Calculated properties

TiSTe in No. 187 (at a pressure of 1.5 GPa) was studied in LDA, where its net magnetic moment μ equals 0.0 μ_B/atom.

InGa<sub>3</sub>VSb<sub>5</sub> in No. 160 was studied in HISS, where its net magnetic moment μ equals 0.2 μ_B/atom.

Within HSE06, Ba<sub>3</sub>FeBi<sub>2</sub>O<sub>9</sub> in No. 164 (at a pressure of 6 GPa) is found to have a net magnetic moment μ of 0.3 μ_B/atom.

Within HSE06, IrNi<sub>5</sub> in No. 65 (-2.25% (010) biaxial strain) (remark: doubtful: the cell isn't fully relaxed) is found to have a net magnetic moment μ of 0.9 μ_B/atom.

Within HSE06, VO<sub>2</sub>(R) (at a pressure of 2.5 GPa) is found to have a net magnetic moment μ of 0.3 μ_B/atom.

Within HSE06, MnScAlS<sub>2</sub>Se<sub>2</sub> in No. 1 is found to have a net magnetic moment μ of 0.7 μ_B/atom.

CrFe<sub>2</sub>ScN in No. 123 was studied in PBEsol (remark: doubtful: the cell isn't fully relaxed), where its net magnetic moment μ equals 0.3 μ_B/atom.

Within PBEsol, Heusler TiCo<sub>2</sub>Al (+3.6% (001) biaxial strain) is found to have a net magnetic moment μ of 0.2 μ_B/atom. Experiment gives unstrained TiCo2Al (Fm-3m) a saturation moment per atom of 0.185 μB.

Within HSE06, CrAu2 in Fmmm is found to have a net magnetic moment μ of 0.0 μ_B/atom.

CoNi<sub>3</sub> in No. 139 was studied in LDA, where its net magnetic moment μ equals 0.9 μ_B/atom. Measurements on CoNi3 (Fm-3m) find a saturation moment per atom of 0.9 μB (extrapolated to 0 K and infinite field, magnetic induction).

Within WC, PtCuNi2 in P4/mmm is found to have a net magnetic moment μ of 0.3 μ_B/atom.

Within r2SCAN+rVV10, NiPtF<sub>6</sub> in No. 148 is found to have a net magnetic moment μ of 0.2 μ_B/atom. When it is measured, the saturation moment per atom is 0.136 μB (LiSbF6 type, 4.2 K, magnetization vs 1/H).

Within r2SCAN+D3(BJ)-ATM, V4Se3S5 in Cm is found to have a net magnetic moment μ of 0.3 μ_B/atom.

VMn3Sn2C2 in P3m1 (on the lattice of VMn3Ga2C2) was studied in PBEsol (remark: doubtful), where its net magnetic moment μ equals 0.3 μ_B/atom.

CrRh<sub>2</sub>Sn in No. 139 (uniaxial strain ∥ [110]: -1%) was studied in r²SCAN, where its net magnetic moment μ equals 0.0 μ_B/atom.

WCo<sub>2</sub>Ni in No. 123 (lattice fixed to that of TiCo<sub>2</sub>Ni) was studied in PBEsol, where its net magnetic moment μ equals 0.0 μ_B/atom.